Calculated properties

compound	space group	system	method	remark	result	observed
CdRb2FCl3	Immm	-	LDA	-	atomic volume 25.2 Å3/atom	-
GaPtNiCa2	Imm2	at 4.5 GPa	GGA-PBEsol	without LO-TO splitting	top zone-centre optical mode 252 cm^-1	-
InCu2	Fd-3m	-	r²SCAN	-	density of states N(E) averaged over approximately EF ± 0.2 eV 0.223 states/eV per atom; isotropically averaged Drude plasma energy 6.494 eV; orientation-averaged ρλ product 12.34 10⁻¹⁶ Ω m²	-
B2 RuAl	Pm-3m	-	vdW-DF3-opt1	-	atomic volume 13.4 Å3/atom	volume = 13.39 Å³/atom (diffraction)
L12 Ni3Cr	-	-	MEAM (force field)	without LO-TO splitting	top zone-centre optical mode 276 cm^-1	-
InAgSe2	R-3m	under uniaxial strain of +1.5% in the [1-100] direction	r²SCAN	-	E(ε) − E(0) -1.036 meV atom⁻¹; uniaxial tensile stress (negative in compression) 0.392 GPa	-
Sr2MgIn3	Cm	-	TPSS	-	density of states N(E) averaged over approximately EF ± 0.2 eV 0.425 states/eV per atom	-
TiN	P-62m	-	GGA-PBEsol	-	E_form -1.50 eV/atom	TiN (rock-salt (B1), Fm-3m): formation enthalpy = -338 kJ/mol (293 K)
RhLiNa2H6	Fm-3m	-	GGA-PBEsol	-	conduction-band effective mass 0.68 m_e	-
GeSi3	P2/m	-1.5% biaxial strain in the (010) plane, other dimensions held	Tersoff (force field)	-	E(ε) − E(0) 6.659 meV atom⁻¹; average in-plane stress (σxx + σyy)/2 (tensile > 0) -3.557 GPa	-
ZrAgInAl	Pmmm	-	PET-MAD-S 1.6 (machine-learned potential)	-	E_form -0.35 eV/atom	-
Hf2ScN3	P-3m1	-	SOGGA	-	E_form -2.07 eV/atom	-
V2MoTe6	C2/m	-	r2SCAN+D3(BJ)	doubtful	density of states N(E) averaged over approximately EF ± 0.2 eV 0.332 states/eV per atom	-
Ga5InB2Sb8	R3m	under uniaxial strain of -2% in the [11-20] direction	MACE-MPA-0+D3(BJ) (machine-learned potential)	without LO-TO splitting	top zone-centre optical mode 486 cm^-1	-
AlPO2S2	P1	-	MS2	-	directional harmonic mean hole mass ⟨1/mh*⟩⁻¹ 1.510 m_e	-
In5N2AsSb2	R3m	-	v2-sregTM	-	density of states N(E) averaged over approximately EF ± 0.2 eV 0.183 states/eV per atom	-
RhV	Pm-3m	-	rSCAN	-	density of states N(E) averaged over approximately EF ± 0.2 eV 1.161 states/eV per atom; average vF 3.231 10⁵ m/s; spin polarisation in the vicinity of the Fermi level 78.00 %; maximum local spin moment 1.579 μ_B	-
Ni5Sc	F-43m	ε_biax = +1.6% in the (111) plane, all other strains zero	LDA	-	density of states N(E) averaged over approximately EF ± 0.2 eV 1.425 states/eV per atom; E(ε) − E(0) 8.233 meV atom⁻¹; average in-plane stress (σxx + σyy)/2 (tensile > 0) 6.869 GPa	-
ZnCuNiSc	F-43m	-	GGA-PBEsol	without LO-TO splitting	top zone-centre optical mode 267 cm^-1	-
Ga12Ru3Fe	Amm2	-	GGA-PBEsol	-	bulk modulus B 121 GPa	-
GaIn3As3Sb	Cm	-	GGA-PBEsol	-	atomic volume 28.2 Å3/atom	-
3R-WS2	R3m	under uniaxial strain of +1.2% in the [1-100] direction	DD-RSH-CAM	-	calculated band gap 1.59 eV	unstrained WS2 (3R, R3m): optical gap = 2.07 eV
Lu4S2TeSeH4	C2/m	-	GGA-PBEsol	-	polycrystalline transverse sound velocity 2.898 km/s; θD from elastic constants 385.7 K	-
Ca2SrP2	P-3m1	-	GGA-PBEsol	-	E_form -1.16 eV/atom	-
Sr3Ti2PbO9	P-3m1	-	CAM-B3LYP	-	lowest zone-center optical phonon frequency (negative if imaginary) -78.42 cm^-1	-
Zn2NbTi	P4/mmm	under uniaxial strain of -1% in the [100] direction	OFR2	-	density of states N(E) averaged over approximately EF ± 0.2 eV 0.652 states/eV per atom; average vF 3.977 10⁵ m/s; E(ε) − E(0) 0.661 meV atom⁻¹; uniaxial tensile stress (negative in compression) -1.153 GPa	-
TaB3	C2/m	at the lattice parameters of VB3	HSE03+SOC	-	calculated band gap 0.00 eV	-
CsAg2RhF6	R-3	-	TASK	-	conduction-band effective mass 2.97 m_e	-
Na2ZnSnSeS3	Cm	-	PET-OMAD-S (machine-learned potential)	-	E_form -0.76 eV/atom	-
PbMg2SiP4	I-4	-	GGA-PBEsol	-	conduction-band effective mass 0.34 m_e	-
Ga5AlCo4Ir2	I4/mmm	-	r²SCAN	-	unit-cell parameter a 4.122 angstrom; lattice parameter c 17.48 angstrom; ρ_calc 11.14 g/cc; average nearest-neighbor distance 2.495 angstrom	-
AgPdLu2	P4/mmm	at the lattice parameters of Sc2PdAg	HSE06	-	calculated band gap 0.00 eV	-